| Formula | Symmetry | Case | Functional | Remark | Result | lab value |
|---|---|---|---|---|---|---|
| cubic Ir₂CuAl | No. 225 | - | hybrid DFT (HSE06) | - | lowest zone-center optical phonon frequency (negative if imaginary) 139.0 cm-1 | - |
| tetragonal Mg₂CdZnS₄ | No. 115 | - | DFT-PBEsol | - | E_form -1.07 eV atom⁻¹ | - |
| 2H-ScCuO₂ | - | under uniaxial strain of -3% in the [11̄00] direction | HSE12 | - | calculated Eg^dir 4.175 eV | unstrained ScCuO2 (3-layer polytype, R-3m): optical gap 3.88 eV (powder, UV-vis absorption spectra) |
| Zr2TaNbGe2 | Immm | - | SevenNet-l3i5 (machine-learned potential) | - | volume per atom 18.8 A^3/atom | - |
| ScIr3Al2 | P4/mmm | - | PET-MAD-S 1.6 (machine-learned potential) | without LO-TO splitting | top zone-centre optical mode 409 cm-1 | - |
| hexagonal Mg₂PtAl | No. 194 | - | HISS | - | volume per atom 17.6 A^3/atom | - |
| tetragonal BaAgGaGe₂ | No. 119 | - | DFT (r2SCAN) | - | volume per atom 22.9 A^3/atom | - |
| orthorhombic ordered KBr₀.₇₅Cl₀.₂₅ | No. 44 | - | PET-OMAD-S+D3(BJ) (machine-learned potential) | - | volume per atom 39.7 A^3/atom | - |